DFT results

Crystal	Space group	System	lab value	Method	Remark	Magnetization M [μ_B/atom]
FeNi₃	I4/mmm	-	FeNi3 (Cu3Au type, Pm-3m): saturation moment per atom = 1.2 μB (ordered, approximate)	PBEsol	-	1.1
Mn2Fe2Co	Cm	-	-	PBEsol	doubtful	0.3
CrHfN₃Ti	Imm2	-	-	r²SCAN+rVV10	-	0.4
hcp Co	P63/mmc	(0001) surface, 18.1 Å film	-	WC	-	1.6
L10 FeNi	P4/mmm	-	Fe0.5Ni0.5 (alloy, Fm-3m): saturation moment per atom = 1.65 μB (magnetisation)	PBEsol	-	1.6
CrO₄Ti	Cmmm	(100) slab, slab thickness = 6.4 Å	-	optB88-vdW	-	0.3
CrGeTe₃	R3̄	-	saturation moment per atom = 0.6 μB (layered van der Waals honeycomb, single crystal, 2 K, isothermal magnetization)	LDA	-	0.6
L12 Fe3Ni	Pm-3m	-	-	PBEsol	-	1.5